Calculated properties

According to DFT-r2SCAN, the Fe<sub>3</sub>Pt<sub>2</sub>Pd(101) surface (P4/mmm) (t<sub>film</sub> = 10.4 Å) has a net magnetic moment μ of 1.78 μB/atom.
At the mTASK level, the (100) surface of BaFeRhAs2 (I-4m2) (4.0 Å film) shows an electron work function of 3.81 eV.
At the DD-r2SCANH level, FrAu3Se2 (P-3m1) shows a computed largest eigenvalue gap in the neighborhood of the Fermi level of 3.460 eV and a computed energy gap between occupied and unoccupied states of 3.460 eV.
According to RS-DDH+SOC, I3Ir (C2/m, #12) has a computed band gap of 2.19 eV. As measured, it has a band gap of 1.49 eV (powder, 295 K, diffuse reflectance).
According to DFT-r2SCAN, a neutral H interstitial in CuGa2Te4 (I-42m) (35-atom cell) has a density of electronic states g(E) within roughly 0.4 eV on either side of the Fermi level of 0.375 states/eV per atom.
According to DFT-PBEsol, Sb substituting for As (site 1 of 3) in CuGe3As4 (Pmn21) (1 in 16) has a density of electronic states g(E) within roughly 0.4 eV on either side of the Fermi level of 0.333 states/eV per atom.
According to optPBE-vdW, S replacing O (SO) (3-fold site) in a sheet of MnTeMoO<sub>6</sub> (1 out of 24) (remark: not the ground state; doubtful) has an IP of 5.76 eV.
According to r2SCAN+rVV10, a neutral Al-on-Fe antisite in LuFe4Al8 (I4/mmm) (26-atom cell) has a density of electronic states g(E) within roughly 0.4 eV on either side of the Fermi level of 0.432 states/eV per atom, a spin polarization P close to the Fermi level of -30.08 %, a M<sub>tot</sub> per cell of 11.38 μB and a maximum site-projected spin moment of 2.128 μB.
At the LDA+U level, a neutral Al-on-Cu antisite (AlCu) in CuAl<sub>4</sub> (I4/mmm) (25-atom host supercell) (remark: doubtful: the k-mesh, or the interpolation on it, may be too coarse) shows a density of electronic states g(E) within roughly 0.4 eV on either side of the Fermi level of 0.331 states/eV per atom.
At the DFT-PBEsol level, Pd replacing Ru (PdRu) in L12 NbRu<sub>3</sub> (1 out of 24) shows a substitution energy E<sub>sub</sub> of -0.48 eV.
At the BLYP level, CdSnGe<sub>2</sub>O<sub>6</sub> (C2/c) (remark: doubtful: it includes the strain energy of another functional's geometry) shows a heat of formation of -1.40 eV per atom.
At the r2SCAN+SOC level, Ge replacing Sb (GeSb) in Ti<sub>5</sub>CuSb<sub>3</sub> (P6<sub>3</sub>/mcm) (1 out of 12) shows a density of electronic states g(E) within roughly 0.4 eV on either side of the Fermi level of 0.696 states/eV per atom.